PtAg3 (#221), +1% biaxial strain in the (111) plane by DFT-r2SCAN → calculated band gap Eg 0.0 eV
BiInF6 (#148) by DFT-HSE06 → calculated band gap Eg 5.4 eV
Ga5P4As (#160), on the lattice of Ga5P4Sb by DFT-HSE06 → calculated band gap Eg 1.8 eV [expt.: unstrained GaP0.8As0.2 (alloy, F-43m): band gap = 2.06 eV (polycrystal, indirect, photovoltaic and luminescence)]
K2Li2SeTe (#99) by DFT (LDA) → calculated band gap Eg 2.4 eV
AsNO (#9) by evGW0@r2SCAN → calculated band gap Eg 5.1 eV
LiGaSe2 (#122) by MS-PBEl → calculated band gap Eg 2.5 eV [expt.: band gap = 3.4 eV (powder, optical band gap)]
Ta7Pt (#139), -1.5% uniaxial strain along [100], other dimensions held by DFT-HSE06 → calculated band gap Eg 0.0 eV
Au2Cu3 (I4/mmm), at 3 GPa by DFT-r2SCAN → calculated band gap Eg 0.0 eV